First-principles data

Formula; Symmetry; System; Functional; Remark; top zone-centre optical mode [1/cm]; experiment
lanthanum orthoantimonate; #88; -; SevenNet-l3i5 (machine-learned potential); without LO-TO splitting; 690; -
SrMg2P2O8; #147; -; PBEsol; without LO-TO splitting; 1161; -
Zr8Si3Ge; #89; -; r2SCAN; without LO-TO splitting; 333; -
Cd2Zn2SeTe3; #25; -; PET-OMat-S (machine-learned potential); without LO-TO splitting; 177; -
Ti2GeO; #160; -; PBEsol; without LO-TO splitting; 488; -
InGaSSe2; Cc; -1.5% biaxial strain in the (010) plane, other dimensions held; PBEsol; without LO-TO splitting; 372; -
CuHg2InTe4; Cm; +1.2% biaxial strain in the (010) plane; r2SCAN; without LO-TO splitting; 164; -
intermetallic Rh3In; #221; -; HSE06; without LO-TO splitting; 226; -
scandium titanium phosphide (ScTiP); #129; -; MACE-MPA-0 (machine-learned potential); without LO-TO splitting; 345; -
Si3C2; Cm; -1.6% biaxial strain in the (001) plane; r2SCAN; without LO-TO splitting; 959; -
intermetallic VSn3; #139; -; HSE06; without LO-TO splitting; 139; -
In3GaP3As; #6; under 4 GPa pressure; HSE06; without LO-TO splitting; 376; -
HfRhPtMg; I-4m2; -; PBEsol; without LO-TO splitting; 310; -
SrCaAuAg; F-43m; -; PET-OMat-S (machine-learned potential); without LO-TO splitting; 159; -
SrBaSeTe; #160; -; PBEsol; without LO-TO splitting; 141; -
2H delafossite silver aluminum oxide; -; +1.5% equibiaxial strain in (11-20); r2SCAN; without LO-TO splitting; 786; unstrained AgAlO2 (3-layer polytype, R-3m): highest zone-centre phonon 711 cm⁻¹ (powder, Raman)
chalcopyrite CuGaSe2; I-42d; -1.6% uniaxial strain along [100]; PBEsol; without LO-TO splitting; 246; unstrained CuGaSe2 (I-42d): highest zone-centre phonon 257 cm⁻¹ (polarised infrared reflectivity)
VSe2; R-3m; on the lattice of TaSe2; HSE06+D3(BJ); without LO-TO splitting; 345; -
cesium rubidium telluride (CsRb3Te2); #115; -; WC; without LO-TO splitting; 85; -
magnesium silicide (MgSi5); #187; -; HSE06; without LO-TO splitting; 305; -
yttrium silicide (Y2Si); #166; -; HSE06; without LO-TO splitting; 271; -
Pb2HgSSe2; P3m1; on the lattice of Cd2HgSSe2; PBEsol; "doubtful: a control may not isolate what it is meant to, or may not be quite as described; without LO-TO splitting"; 244; -
lanthanum zirconium tantalum germanide (La2ZrTaGe2); #71; at the lattice parameters of La2HfZrGe2; PBEsol; without LO-TO splitting; 199; -
lanthanum copper carbide (La2CuC); #71; -; MACE-MPA-0 (machine-learned potential); without LO-TO splitting; 636; -
intermetallic Ir2NiAg2; #166; -; PBEsol; without LO-TO splitting; 238; -
Pb4GeSe3Te2; #160; -; HSE06; without LO-TO splitting; 156; -
Sr2AlO4; I4/mmm; -; WC; without LO-TO splitting; 675; -
HgZn4S3Te2; #44; -; PBEsol; without LO-TO splitting; 289; -
spinel cadmium indate; #227; +1% [001] uniaxial strain; PBE0; without LO-TO splitting; 610; -
Ag2HSeI; #11; at the lattice parameters of K2HSeI; PBEsol; without LO-TO splitting; 2220; -
PdCuAsO; P4/nmm; -; r2SCAN; without LO-TO splitting; 520; -
Sn2Ge5Si; P3m1; +3% uniaxial strain along [0001], other dimensions held; r2SCAN; without LO-TO splitting; 355; -